{"formula": "HgGeS", "sg": "P3m1", "case": "(0001) in-plane biaxial strain of -1.2%", "xc": "r2SCAN+rVV10", "mean atomic volume [Å³/atom]": 24.7}
{"formula": "Hg3Zn5S5Se3", "sg": "P3m1", "case": "(0001) in-plane biaxial strain of +2.4%", "xc": "PET-OMAD-S (machine-learned potential)", "mean atomic volume [Å³/atom]": 23.2}
{"formula": "BaAuO2", "sg": "P6_3/mmc", "xc": "GGA-PBEsol", "mean atomic volume [Å³/atom]": 22.6}
{"formula": "Pb7STe6", "sg": "R-3m", "xc": "r²SCAN", "mean atomic volume [Å³/atom]": 33.6}
{"formula": "Pt3Cd", "sg": "Pm-3m", "xc": "LDA", "mean atomic volume [Å³/atom]": 15.4}
{"formula": "SrMg2BiSb", "sg": "Cmcm", "xc": "GGA-PBEsol", "mean atomic volume [Å³/atom]": 29.4}
{"formula": "AgTl2AlF6", "sg": "Fm-3m", "xc": "rMS-RPBEl", "mean atomic volume [Å³/atom]": 16.6}
{"formula": "BaPbCu4O6", "sg": "C2/m", "xc": "vdW-DF3-opt2", "mean atomic volume [Å³/atom]": 14.3}
{"formula": "In7As6Sb", "sg": "R3m", "xc": "PET-OMAD-S+D3(BJ) (machine-learned potential)", "mean atomic volume [Å³/atom]": 28.2}
{"formula": "Fr3TeSe", "sg": "P-6", "xc": "r²SCAN", "mean atomic volume [Å³/atom]": 51.4}
{"formula": "ZrNbAs", "sg": "I4/mmm", "xc": "optB88-vdW", "mean atomic volume [Å³/atom]": 18.6}
{"formula": "chalcopyrite magnesium silicon nitride", "case": "(001) in-plane biaxial strain of +3%", "xc": "vdW-DF2", "mean atomic volume [Å³/atom]": 11.2}
{"formula": "La2CoSn", "sg": "R3m", "xc": "optB88-vdW", "mean atomic volume [Å³/atom]": 25.5}
{"formula": "MnRh2Ga", "sg": "Fm-3m", "case": "-0.75% strain applied along the [001] axis", "xc": "HSEsol", "mean atomic volume [Å³/atom]": 13.4}
{"formula": "YRuZn", "sg": "P-6m2", "xc": "r2SCAN+SOC", "mean atomic volume [Å³/atom]": 19.1}
{"formula": "Cs2RbKS2", "sg": "P-4m2", "xc": "r²SCAN", "mean atomic volume [Å³/atom]": 41.3}
{"formula": "BaIn2", "sg": "Imma", "xc": "r2SCAN+SOC", "mean atomic volume [Å³/atom]": 32.5}
{"formula": "ScHfAg", "sg": "P2_1/m", "xc": "r²SCAN", "mean atomic volume [Å³/atom]": 20.7}
{"formula": "Ti2CGe MAX phase", "xc": "HSE", "mean atomic volume [Å³/atom]": 13.1}
{"formula": "Y2TeSe", "sg": "R3m", "case": "+0.75% strain applied along the [11-20] axis", "xc": "GGA-PBEsol", "mean atomic volume [Å³/atom]": 25.6}
{"formula": "Cs2CuCl", "sg": "Cmcm", "xc": "r²SCAN", "mean atomic volume [Å³/atom]": 42.2}
{"formula": "wolframite-type MgWO4", "sg": "P2/c", "case": "+0.8% biaxial strain in the (001) plane", "xc": "r2SCAN+rVV10", "mean atomic volume [Å³/atom]": 10.9, "lab value": "unstrained MgWO4 (P2/c): volume 11.00 Å³/atom (diffraction)"}
{"formula": "SrV2PdSe8", "sg": "P-3", "xc": "LDA+U", "mean atomic volume [Å³/atom]": 22.9}
{"formula": "InGeGaTe3", "sg": "I4mm", "case": "(100) in-plane biaxial strain of -1%", "xc": "PET-OMat-S (machine-learned potential)", "mean atomic volume [Å³/atom]": 28.4}
{"formula": "Ag2CdI4", "sg": "I-42m", "case": "+1.2% biaxial strain in the (100) plane", "xc": "r²SCAN", "mean atomic volume [Å³/atom]": 38.8}
{"formula": "CrZnSn2O6", "sg": "R3", "xc": "GGA-PBEsol", "mean atomic volume [Å³/atom]": 11.5}
{"formula": "Ba2Zn4AlGaSn2", "sg": "Amm2", "xc": "GGA-PBEsol", "mean atomic volume [Å³/atom]": 23.1}
{"formula": "antiperovskite Ba3SnO", "xc": "r²SCAN", "mean atomic volume [Å³/atom]": 32.6, "lab value": "volume 32.34 Å³/atom (diffraction)"}
{"formula": "YNi4Ge", "sg": "Cmmm", "xc": "GGA-PBEsol", "mean atomic volume [Å³/atom]": 13.5}
{"formula": "Sc2ZnO4", "sg": "R3m", "case": "at 12 GPa", "xc": "PET-OMat-S (machine-learned potential)", "mean atomic volume [Å³/atom]": 11.7}
{"formula": "FeGeN2", "sg": "P6_3/mmc", "xc": "r²SCAN", "mean atomic volume [Å³/atom]": 10.2}
{"formula": "BaInP", "sg": "P3m1", "xc": "GGA-PBEsol", "mean atomic volume [Å³/atom]": 30.1}